DFT results

formula	space group	case	method	remark	result	observed
orthorhombic B4N3P	Amm2	-	GGA-PBEsol	-	theoretical largest gap near EF 0.244 eV; theoretical electronic gap between occupied and empty levels 0.244 eV	-
(110) tetragonal Sc2RhZn surface	P4/mmm	d_slab = 6.8 Å	PET-OMat-S (machine-learned potential)	-	surface energy σ 1.27 J m-2	-
(100) orthorhombic Pt5Cu2Ga surface	Pbam	d_slab = 5.4 Å	r2SCAN+SOC	doubtful: it includes the strain energy of another functional's geometry	surface energy σ 1.94 J m-2	-
tetragonal TaNb2Ge2	P4/mbm	-	r2SCAN+SOC	-	N(E) within ~0.2 eV of EF 0.517 states/eV per atom	-
(100) tetragonal Sc2CoSi2 surface	P4/mbm	d_slab = 9.1 Å	r²SCAN	-	surface energy σ 1.84 J m-2	-
(010) monoclinic Sr5SnSe6 surface	C2/m	d_slab = 13.1 Å	HSE	-	ionization potential 3.86 eV	-
(100) tetragonal Sc5In2Al surface	I4/mmm	d_slab = 6.7 Å	HISS	-	N(E) within ~0.2 eV of EF 0.894 states/eV per atom	-
Nb6RhAu	Pm-3	neutral Rh-on-Au antisite, 32-atom cell	GGA-PBEsol	-	N(E) within ~0.4 eV of EF 1.016 states/eV per atom	-
(100) monoclinic Ca2Rh2Sb surface	C2/c	d_slab = 14.4 Å	r²SCAN	-	vacuum work function 3.30 eV	-
tetragonal ordered In0.75Ga0.25P	P-4m2	neutral vacancy on the In sublattice (site 1 of 2), supercell of 32 atoms	r²SCAN	-	theoretical largest gap near EF 1.027 eV; theoretical electronic gap between occupied and empty levels 0.000 eV	In0.75Ga0.25P (P63mc): band gap = 1.6 eV (nanostructure, 10 K, photoluminescence assigned to band-to-band emission)
orthorhombic HfTaGa	Ima2	-	HSE	-	volume 18.1 A^3/atom	-
monoclinic Hf3SnS8	P2/m	Hf-site La (site 1 of 2), substitution level 1/6	GGA-PBEsol	doubtful	total spin moment per cell 0.291 μ_B; maximum spin magnetic moment on a single atom 0.070 μ_B	-
rhombohedral LaNiCu2	R3m	neutral Cu-on-Ni antisite defect, 32 atoms per supercell, pure elements as reference	MACE-MPA-0 (machine-learned potential)	-	ΔEf 0.25 eV	-
(100) orthorhombic Ga3NPAs surface	Imm2	d_slab = 7.4 Å	GGA-PBEsol	-	ionization potential 4.76 eV	-
(100) tetragonal KNaMoO2F4 surface	P4/nmm	d_slab = 6.0 Å	GGA-PBEsol	-	conduction band minimum below the vacuum level 4.78 eV	-
yttrium disilicide (YSi2)	-	slab model of the (110) surface, thickness of about 8 Å, with substitution of the outermost Y by Lu	GGA-PBEsol	-	average nearest-neighbour interatomic distance 2.541 Å; thickness t measured between outermost atomic centres 6.971 Å; nearest-neighbour distance from a substitution site to the rest of the slab 2.802 Å	-